TaNb2PO10 (Pm)
functional: PBEsol
computed smallest direct gap: 1.547 eV

SrC2N2Te2 (C2/c, No. 15)
functional: PET-OMAD-S (machine-learned potential)
cell volume per atom: 23.0 Å³ per atom

rutile germanium dioxide (P42/mnm, No. 136)
functional: revPBE+D3
computed smallest direct gap: 0.790 eV
measured: band gap 4.68 eV (rutile, 10 K, optical absorption)

BaKF3 (Pm-3m, No. 221)
functional: r²SCAN
cell volume per atom: 20.1 Å³ per atom

BiTl2Rb (Fm-3m, No. 225), cell parameters taken from KTl2Bi
functional: PBE
mean density of states in a window of roughly ±0.2 eV centred on EF: 0.206 states/eV per atom
average Fermi velocity: 6.207 10⁵ m/s

B3 aluminum phosphide, [110], [001] shear strain component = +2.25%
functional: PBE
remark: without LO-TO splitting
maximum zone-center phonon frequency (no LO-TO splitting): 436 cm^-1
measured: unstrained AlP (sphalerite, F-43m): zone-centre TO phonon 439 cm⁻¹ (298 K)

Ni2PdPtGe4 (Pm, No. 6), -2.4% (001) biaxial strain
functional: PBEsol
cell volume per atom: 14.2 Å³ per atom

W2Zr2C3 (R3m, No. 160), +0.5% (0001) biaxial strain
functional: PBEsol
mean density of states in a window of roughly ±0.2 eV centred on EF: 0.449 states/eV per atom
strain energy Es: 0.907 meV/atom
average in-plane stress (tensile positive): 2.221 GPa